Simulation summary

compound, space group, lab value, method, mean atomic volume [Å^3/atom]
D022 VPd3, I4/mmm, volume 14.34 Å³/atom (diffraction), MEAM (force field), 15